Ni6Pt5Mn (P4/mmm), +1% biaxial strain in the (001) plane
functional: PET-OMat-S (machine-learned potential)
average volume per atom: 13 Å^3/atom

ZnSnO2 (P4mm), at 2 GPa
functional: PBE+D3
average volume per atom: 15 Å^3/atom

rock-salt NaBr (Fm-3m), at 1.5 GPa
functional: PET-OMAD-S+D3(BJ) (machine-learned potential)
average volume per atom: 23 Å^3/atom
measured: NaBr (Fm-3m) at ambient pressure: volume = 26.64 Å³/atom (diffraction)

Cu2Ag2Cl3Br (Pmm2)
functional: MACE-MPA-0 (machine-learned potential)
average volume per atom: 20 Å^3/atom

CsLuS2 (R-3m)
functional: vdW-DF
average volume per atom: 29 Å^3/atom

Si2GeSn (P-4m2)
functional: PET-MAD-S 1.6 (machine-learned potential)
average volume per atom: 24 Å^3/atom

AlB3N4 (Imm2), at 4.5 GPa
functional: GFN1-xTB (tight binding)
average volume per atom: 10 Å^3/atom

Nb3Hf5 (Pm), at 5 GPa
functional: DFT (LDA)
average volume per atom: 19 Å^3/atom

HfN (P6_3/mmc)
functional: DFT (LDA)
average volume per atom: 11 Å^3/atom
measured: HfN (Fm-3m): volume = 11.53 Å³/atom (diffraction)

CoGa3 (P42/mnm), -2% uniaxial strain along [100]
functional: SevenNet-l3i5 (machine-learned potential)
average volume per atom: 16 Å^3/atom
measured: unstrained CoGa3 (P42/mnm): volume = 15.64 Å³/atom (diffraction)

zinc-blende SiGe (F-43m), -0.75% biaxial strain in the (001) plane
functional: DFT-PBE
average volume per atom: 22 Å^3/atom

Mn2LiF7 (C2/c)
functional: PBE+U
average volume per atom: 12 Å^3/atom